DFT results

- CaNd₂Al₂O₇ (space group No. 139): HSE (remark: without spin-orbit coupling) smallest HSE06 direct gap between the first and second conduction bands near the band edge (up to 5 eV) 1.57 eV
- LaAlN2 (space group I-42d): r²SCAN+rVV10 shear modulus G 62 GPa, Young's modulus 162 GPa
- Al₂S₃ (aluminium sulfide) (space group No. 167): r²SCAN+rVV10 net spin moment 0.0 μ_B/atom
- AlRuSi₁₄N₃₂ (space group No. 1): r²SCAN ΔEf -0.5 eV/atom
- TlGa₁₁As₁₂ (space group No. 156), start: r²SCAN: GW (G₀W₀@r²SCAN) computed Eg 1.0 eV
- MgZn₂O₃ (space group No. 169): HSE computed Eg 3.4 eV [measured: MgZn2O3 (alloy, P63mc): band gap = 3.99 eV (film, optical transmission)]
- TaSbO₅ (space group No. 9), neutral oxygen vacancy defect: r²SCAN with the RPA's correction formation energy of a neutral O vacancy including the random phase approximation correction 2.89 eV
- TlAgZnGeS₄ (space group No. 82): r²SCAN+rVV10 density 5.39 g/cm³, ΔE vs. competing phases 47 meV atom⁻¹, atomization energy per atom 3.45 eV/atom